DFT results

Task: estimate the r2SCAN result for W₄Ga (space group No. 166).
Answer: volume 16 Å³ per atom

Task: estimate the PBE0 result for cubic perovskite BaSiO₃.
Answer: volume 11 Å³ per atom

Task: estimate the r2SCAN result for CsLiMoP₂ (space group No. 119).
Answer: volume 24 Å³ per atom

Task: estimate the r²SCAN+U result for Ac2MgVO6 (space group R-3).
Answer: volume 12 Å³ per atom

Q: What does r²SCAN+rVV10 give for SrCaSnS4 (space group Ama2)?
A: The volume is 26 Å³ per atom.

Q: What does r2SCAN give for SrCu (space group No. 191)?
A: The volume is 33 Å³ per atom.

Task: estimate the r2SCAN result for BaNiCuGe₂ (space group No. 119).
Answer: volume 21 Å³ per atom

Q: What does r²SCAN+rVV10 give for Mn₃Cu₄As₃ (space group No. 63)?
A: The volume is 14 Å³ per atom.

Q: What does PBE give for RbV₂O₄ (space group No. 12)?
A: The volume is 14 Å³ per atom.

Task: estimate the r2SCAN result for Cs3CuCoO5 (space group P-1).
Answer: volume 22 Å³ per atom

Task: estimate the r2SCAN result for TeO₂ (space group No. 171).
Answer: volume 18 Å³ per atom
Measurements on TeO2 (P41212) find a volume of 14.70 Å³/atom (diffraction).

Q: What does r²SCAN+U give for Fe₂TeF₄ (space group No. 139)?
A: The volume is 24 Å³ per atom.